GGA-PBEsol predicts that wolframite InTaO4 (P2/c) ((001) in-plane biaxial strain of +1%, no out-of-plane cell relaxation) (remark: without LO-TO splitting) has an ω_max(Γ) of 782 cm-1. Experiment gives unstrained InTaO4 (P2/c) a highest zone-centre phonon of 829 cm⁻¹ (powder, Raman scattering). r²SCAN gives Pb2SnSe2Te (P3m1) (remark: without LO-TO splitting) an ω_max(Γ) of 150 cm-1. HSE06+D3(BJ) gives CoAsO4 (C2/m) (P = 4 GPa) (remark: without LO-TO splitting) an ω_max(Γ) of 746 cm-1. GGA-PBEsol predicts that Rb3TeO3F3 (R3) (remark: without LO-TO splitting) has an ω_max(Γ) of 752 cm-1.